DFT-HSE06 gives the (11-20) surface of Cd4HgS4Se [R3m] (4.2 Å film) a surface energy of 0.27 J/m2.

vdW-DF2 gives neutral N_i in triclinic VNCl4 [P-1, no. 2] (supercell of 36 atoms) a net spin moment of the cell of 3 μB and a largest spin moment on one atom of 1.728 μB.

DFT-r2SCAN gives neutral Li_i in cubic Sr2TiCrO6 (strontium titanium chromium oxide) [Fm-3m, no. 225] (supercell of 40 atoms) a density of states within about 0.4 eV of the Fermi level of 0.265 states/eV per atom, a spin polarisation near the Fermi level of 99.97 %, a net spin moment of the cell of 9 μB and a largest spin moment on one atom of 2.187 μB.

DFT-HSE06 predicts that orthorhombic intermetallic Ce4CuPt3In2 [Amm2, no. 38] has a calculated band gap of 0.00 eV.

HISS gives cubic Be3ZnTe4 (beryllium zinc telluride) [P-43m, no. 215] a calculated widest gap near the Fermi level of 2.955 eV and a calculated gap between filled and empty levels of 2.955 eV.

rVV10 predicts that neutral V_Se (site 1 of 5) in trigonal In7GaTe3Se5 [P3m1, no. 156] (supercell size: 48 atoms, reference: pure elements) has a defect formation energy of 2.28 eV.

DFT (LDA) gives a (10-11)-oriented slab of iron monostannide (roughly 8 Å in thickness, outermost Sn sites occupied by Pb) a work function of 4.43 eV.

DFT-r2SCAN predicts that Tl_Cd in rhombohedral UCdO4 (1/4 substitution) has a substitution energy of 1.88 eV.

DFT-HSE06 gives HgZn5SeTe5 [Cm] a calculated widest gap near the Fermi level of 1.439 eV and a calculated gap between filled and empty levels of 1.439 eV.

DFT (LDA) gives tetragonal intermetallic V3Fe2 [P4/mmm, no. 123] a density of states within about 0.2 eV of the Fermi level of 1.188 states/eV per atom, a spin polarisation near the Fermi level of 42.84 % and a largest spin moment on one atom of 1.067 μB.

DFT-PBEsol predicts that orthorhombic intermetallic CoGaSn [Ima2, no. 46] has a volume of 15.8 Å³/atom.

rVV10 predicts that Nb substituting for Mo (site 1 of 2) in WMoS4 [Cm] (1 in 6) (remark: doubtful) has a net spin moment of the cell of 0.095 μB and a largest spin moment on one atom of 0.020 μB.

DFT-PBEsol gives orthorhombic Ta3GaN (tantalum gallium nitride) [Cmcm, no. 63] a bulk modulus of 245 GPa.

HSE12 predicts that Li4Sr4Bi3Sb [I4mm] has a volume of 28.8 Å³/atom.

DFT (LDA) gives orthorhombic intermetallic WCoPt2 [Cmcm, no. 63] (remark: doubtful: it includes the strain energy of another functional's geometry) an energy of mixing from WCo3 and WPt3 in the P63/mmc structure of 33.43 meV/atom.

DFT-PBEsol predicts that monoclinic In3Al2AsSb4 [C2, no. 5] (remark: doubtful: the gap is so narrow that the bands may be inverted) has a hole mass (harmonic mean over directions) of 0.056 m_e.

r²SCAN+SOC predicts that ScCo4Al8 [Immm] has a density of states within about 0.4 eV of the Fermi level of 0.653 states/eV per atom.

r²SCAN+D3(BJ) predicts that Ge_B in a sheet of AgBSe2 (1/8 substitution) has an electron affinity of 4.89 eV.

MACE-MPA-0+D3(BJ) (machine-learned potential) predicts that 3R-tungsten diselenide has an elastic constant C44 of 19.36 GPa and a Poisson's ratio (Hill average) of 0.230.

vdW-DF predicts that trigonal YSc2N3 (yttrium scandium nitride) [P-3m1, no. 164] has a density of states within about 0.4 eV of the Fermi level of 0.031 states/eV per atom.

rev-vdW-DF2 gives monoclinic Zr4CO [P2/m, no. 10] a density of states within about 0.4 eV of the Fermi level of 0.815 states/eV per atom.

rVV10 gives 2H-niobium disulfide a lattice constant a of 3.376 Å and a lattice constant c of 11.99 Å. Measurements on it find a = 3.31, c = 11.89 Å (2H, diffraction).

DFT-HSE06 predicts that Nb_La in orthorhombic lanthanum gallate [Pnma, no. 62] (1/8 substitution) has a calculated widest gap near the Fermi level of 3.012 eV, a calculated gap between filled and empty levels of 1.963 eV, a net spin moment of the cell of 2 μB and a largest spin moment on one atom of 1.544 μB. As measured, undoped LaGaO3 (Pnma) has a band gap of 4.4 eV.

optPBE-vdW gives a neutral Al vacancy (site 5 of 5) in Ti3Ru8Al5 [I4mm] (32-atom cell) a density of states within about 0.4 eV of the Fermi level of 0.794 states/eV per atom.